When Cs2Li2HfSe4 [C222, #21] is calculated with vdW-DF2, the V/N is 33.9 Å³ per atom. When NiAgAl [Cmcm, #63] is calculated with HSE06 hybrid DFT (remark: doubtful: it relaxed to a cell whose proportions differ from the given one's by over 8%; without LO-TO splitting), the highest Γ-point phonon frequency is 317 cm⁻¹. We ran PBE0 on BeMgSn2P4 [I-42m, #121] (keeping the BeMgSn2As4 lattice) and found that its calculated electronic band gap is 1.83 eV. We ran PET-MAD-S 1.6 (machine-learned potential) on Zr2Mo3N5 [P-6m2, #187] and found that its VRH shear modulus G is 131.1 GPa, its aggregate Young's modulus Y (VRH) is 334.2 GPa, its single-crystal elastic constant C11 is 444.6 GPa, its single-crystal elastic constant C12 is 170.9 GPa, its single-crystal elastic constant C13 is 115.7 GPa and its single-crystal elastic constant C33 is 537.0 GPa. When CaAl3Au4 [P4/mmm, #123] (keeping the CaMg3Au4 lattice) is calculated with DFT (PBEsol), the DOS within ~0.2 eV of EF is 0.357 states/eV per atom. We ran DFT (PBEsol) on Ga5N2As3 [R3m, #160] and found that its DOS within ~0.2 eV of EF is 0.114 states/eV per atom. When LiZrRuP [F-43m] is calculated with SCAN+rVV10, the CBM effective mass is 0.70 m0. When HfV3C2N2 [P3m1, #156] is calculated with DFT (PBEsol), the DOS within ~0.2 eV of EF is 0.742 states/eV per atom, the VRH shear modulus G is 167.8 GPa, the aggregate Young's modulus Y (VRH) is 421.6 GPa, the single-crystal elastic constant C11 is 474.9 GPa, the single-crystal elastic constant C12 is 101.6 GPa and the single-crystal elastic constant C13 is 235.9 GPa. We ran GFN1-xTB (tight binding) on GaAl4P5 [I-4m2] and found that its bulk modulus is 68 GPa. We ran r2SCAN meta-GGA on Cd3SnSe4 [Pm-3m, #221] and found that its V/N is 23.9 Å³ per atom. When Pt3Al [Pm-3m, #221] (biaxially strained by -1.6% in the (110) plane) is calculated with r²SCAN+SOC, the DOS within ~0.2 eV of EF is 0.593 states/eV per atom, the Fermi velocity averaged over the Fermi surface is 3.739 10⁵ m/s, the strain-induced change in total energy is 9.942 meV/atom and the mean in-plane stress (negative in compression) is -6.798 GPa. We ran r²SCANh+SOC on LaTaO4 [I4_1/a, #88] (biaxially strained by +1.2% in the (001) plane) and found that its calculated electronic band gap is 6.08 eV. When TiIrCoIn [F-43m, #216] is calculated with RPA@PBEsol (remark: doubtful: it includes the strain energy of another functional's geometry), the ΔEf is -0.44 eV/atom. When Sc4CB [P2/m] (on the lattice of Sc4CN) is calculated with optB86b-vdW, the calculated electronic band gap is 0.00 eV. We ran DFT-LDA on Mo6CuAl [Pm-3] and found that its V/N is 14.3 Å³ per atom. When Ca2VN3 [C2/c, #15] (keeping the Ca2NbN3 lattice) is calculated with HSEsol, the calculated minimum direct band gap is 1.656 eV. When YPdZnGe2 [I-4m2, #119] is calculated with MACE-MPA-0 (machine-learned potential), the single-crystal elastic constant C44 is 36.66 GPa, the Voigt-Reuss-Hill Poisson ratio ν_VRH is 0.332, the aggregate compressional wave velocity VP is 4.451 km/s, the speed of sound (shear waves, polycrystal) is 2.232 km/s and the Debye temperature derived from elastic moduli is 282.8 K. We ran HSE06 hybrid DFT on TiN (biaxially strained by -2% in the (111) plane) and found that its V/N is 9.1 Å³ per atom. As measured, unstrained TiN (Fm-3m) has a volume of 9.51 Å³/atom (diffraction). When TiVSi [P4/nmm, #129] (uniaxial strain ε = -1% along [100]) is calculated with HSE06 hybrid DFT, the calculated electronic band gap is 0.00 eV. We ran MS1 on Ca2PbI6 [C2/m, #12] (remark: doubtful: it includes the strain energy of another functional's geometry) and found that its ΔEf is -1.45 eV/atom. When Zr2TiNb6 [Fmmm, #69] (P = 3 GPa) is calculated with DFT (PBEsol), the calculated electronic band gap is 0.00 eV. When NaGaIn2Br6 [R-3] is calculated with r2SCAN meta-GGA (remark: without LO-TO splitting), the highest Γ-point phonon frequency is 179 cm⁻¹. When PoSe2 [C2/m] is calculated with HSE06+D3 (remark: doubtful: the cell's symmetry or starting geometry may have kept it from a lower structure), the calculated electronic band gap is 1.19 eV. When KAg2PS4 [I-42m, #121] is calculated with r2SCAN meta-GGA, the ΔEf is -0.62 eV/atom. We ran rMS-RPBEl on MoOBr2I2 [C2/m, #12] and found that its DOS within ~0.2 eV of EF is 0.293 states/eV per atom. We ran BEEF-vdW on PbCdSn2Se4 [P2/m, #10] (remark: without LO-TO splitting) and found that its highest Γ-point phonon frequency is 145 cm⁻¹. We ran HSE06 hybrid DFT on ordered ZnPbSe0.5S1.5 [Pm, #6] and found that its density ρ is 5.962 g cm⁻³, its mean nearest-neighbour distance is 2.468 Å, its lattice parameter a is 6.360 Å, its b is 4.052 Å, its c lattice constant is 7.786 Å and its conventional unit cell angle β is 91.14 deg. When BaSrAgZn [R3m] is calculated with HSE12+SOC, the calculated electronic band gap is 0.00 eV. When LuZr3In2 [P-3m1] is calculated with HSEsol, the DOS within ~0.2 eV of EF is 0.666 states/eV per atom, the VRH shear modulus G is 52.47 GPa, the aggregate Young's modulus Y (VRH) is 133.2 GPa, the single-crystal elastic constant C11 is 179.8 GPa, the single-crystal elastic constant C12 is 91.90 GPa and the single-crystal elastic constant C13 is 39.92 GPa. We ran DFT (PBEsol) on LiSr2NTe [P4/mmm, #123] and found that its ΔEf is -1.05 eV/atom. We ran r2SCAN meta-GGA on Sc2S3 [C2/m, #12] (uniaxial ε_[010] = -2.25%, ε⊥ = 0) and found that its mean nearest-neighbour distance is 2.500 Å, its minimum distance from Sc to its nearest neighbors is 2.441 Å and its longest Sc–neighbour distance in the first coordination sphere is 2.706 Å. When ZnSnBi2 [I-42d] (+1.5% uniaxial strain along [001]) is calculated with r²SCAN+SOC, the DOS within ~0.2 eV of EF is 0.116 states/eV per atom, the strain-induced change in total energy is 0.814 meV/atom and the uniaxial tensile stress (negative in compression) is 0.495 GPa.